Simulation summary

compound; space group; case; functional; remark; work function [eV]; experiment
Sb; -; (0001)-oriented slab, around 15 angstroms thick, outermost antimony swapped out for arsenic; PBEsol; -; 4.91; -
As2 Ti1; Pnnm; (010) surface, 9.8 Å thick layer; PBEsol; -; 4.70; -
Mg1 Ni2 O3; P3̄m1; (101̄0) surface, 5.1 Å thick layer; PW91; doubtful; 4.40; -
Mn2CoNiP2; P21/m; (010) surface, 5.1 Å film; PBEsol; -; 4.67; -
Co1 Rh1; R3̄m; (112̄0) surface, 7.8 Å thick layer; PBEsol; -; 4.48; -
B19 MoPt; -; (001) surface, 4.9 Å thick layer; r2SCAN+rVV10; -; 5.17; -
C1 N1 Zr3; R3̄; (0001) surface, 21.1 Å thick layer; PBEsol; -; 4.67; -
Mo1 Re1 S4; C2/m; free-standing 2D crystal, 2L; PBE; -; 4.42; -
InAlTe3; R-3; (0001) surface, 13.0 Å film; PBE+D3(BJ); doubtful; 5.42; -
MoGe2; -; (001) film, about 8 Å thick, with As for the outermost Ge; r2SCAN; -; 4.86; -
Ga; Cmce; (001) surface, 11.2 Å thick layer; PBEsol; -; 4.15; Ga (Cmce): work function = 4.2 eV
As1 Co1 Ni1 Sb1; P3m1; (112̄0) surface, 7.4 Å thick layer; PBEsol; -; 4.77; -
N2 Nb1 Ta1; Imm2; (100) surface, 8.8 Å thick layer; PBE; -; 4.26; -
F4 Fe1 Mg1; -; (100)-oriented slab, ~10 Å slab cut parallel to {110} of the tetragonal parent structure, with Br occupying the outermost F sites; revPBE; doubtful; 4.87; -
RuZnB4; Pmm2; (110) surface, 7.3 Å film; PBE; -; 4.45; -
C1 Mo2 N1 Ti2; I4̄m2; (100) surface, 8.4 Å thick layer; LDA; -; 3.80; -
B4 Mo1; Immm; (110) surface, 5.1 Å thick layer; PBE; -; 4.90; -
B12 Y1; Fm3̄m; (001) surface, 11.2 Å thick layer; PBE; -; 5.25; B12 Y1 (Fm-3m): work function = 4.6 eV
As1 Co2 P1; Pmn2₁; (010) surface, 5.2 Å thick layer; PBE; -; 4.57; -
Cu1 Ti1; P4/mmm; (110) surface, 9.3 Å thick layer; LDA; -; 4.12; -
Ta1 W2; P3̄m1; (101̄0) surface, 11.8 Å thick layer; PBEsol; -; 4.30; -
HfTa2Si6; -; (001) film, about 13 Å thick ({0001} on the underlying hexagonal axes); PBEsol; -; 4.23; -
Ni2Ge; P63/mmc; (11-20) surface, 6.0 Å film; PBEsol; -; 4.91; -
As1 K1 Sn1; -; (101̄0)-oriented slab, around 7 angstroms thick, outermost arsenic swapped out for bismuth; PBEsol; -; 3.20; -